Calculated properties

Within DFT (r2SCAN), LaSi [Cmcm, no. 63] is found to have a largest atom-resolved magnetic moment of 0.16 Bohr magnetons, a J$_s$ of 0.00 T, an absolute value of the spin polarization at E$_F$ of 0.0 % and an energy of the lowest non-ferromagnetic order relative to the ferromagnetic state of -13.9 meV per magnetic atom.

Within DFT (r2SCAN), FeSe$_2$Tl [I$\bar{4}$m2, no. 119] is found to have a largest atom-resolved magnetic moment of 3.43 Bohr magnetons, a J$_s$ of 0.00 T and an energy of the lowest non-ferromagnetic order relative to the ferromagnetic state of -441 meV per magnetic atom. Measurements on FeSe2Tl (C2/m) find an ordered moment of 2.1 μB (for Fe, moment perpendicular to chain).

Within DFT (r2SCAN), ScFeGe [P-62m] is found to have a largest atom-resolved magnetic moment of 2.79 Bohr magnetons, a J$_s$ of 0.00 T, an absolute value of the spin polarization at E$_F$ of 0.0 % and an energy of the lowest non-ferromagnetic order relative to the ferromagnetic state of -9 meV per magnetic atom. In the lab, ScFeGe (P-62m) shows an ordered moment of 0.53 μB (for Fe, at 4 K, by neutron diffraction, on a single crystal).

Within DFT (r2SCAN), B$_6$Ho$_2$Ni$_3$ [Cmmm, no. 65] (remark: 4f moments left out; the magnetic order is undecided) is found to have a largest atom-resolved magnetic moment of 0.30 Bohr magnetons, a J$_s$ of 0.06 T, an absolute value of the spin polarization at E$_F$ of 17 % and an energy of the lowest non-ferromagnetic order relative to the ferromagnetic state of 4 meV per magnetic atom.

CsNb3S6 [P-31m] was studied in DFT (r2SCAN) (remark: the magnetic order is undecided), where its largest atom-resolved magnetic moment equals 0.19 Bohr magnetons, its J$_s$ equals 0.04 T, its absolute value of the spin polarization at E$_F$ equals 17 % and its energy of the lowest non-ferromagnetic order relative to the ferromagnetic state equals 5 meV per magnetic atom.

FeMn$_2$Ni [P4/mmm, no. 123] was studied in DFT (r2SCAN), where its largest atom-resolved magnetic moment equals 3.63 Bohr magnetons, its J$_s$ equals 0.47 T, its absolute value of the spin polarization at E$_F$ equals 81 % and its energy of the lowest non-ferromagnetic order relative to the ferromagnetic state equals -76 meV per magnetic atom.

VPt3 [Pm-3m] was studied in DFT (r2SCAN), where its largest atom-resolved magnetic moment equals 1.69 Bohr magnetons, its J$_s$ equals 0.27 T, its absolute value of the spin polarization at E$_F$ equals 62 % and its energy of the lowest non-ferromagnetic order relative to the ferromagnetic state equals 41 meV per magnetic atom. Experimentally, it has a saturation moment per atom of 0.0253 μB (Cu3Au type, atomically ordered). Experimentally, VPt3 (phase not stated) has an ordered moment of 1 μB (for V, 1.7 K, atomically ordered).

FeGeTi [P$\bar{6}$2m, no. 189] was studied in DFT (r2SCAN), where its largest atom-resolved magnetic moment equals 2.29 Bohr magnetons, its J$_s$ equals 0.00 T, its absolute value of the spin polarization at E$_F$ equals 0.0 % and its energy of the lowest non-ferromagnetic order relative to the ferromagnetic state equals -92 meV per magnetic atom.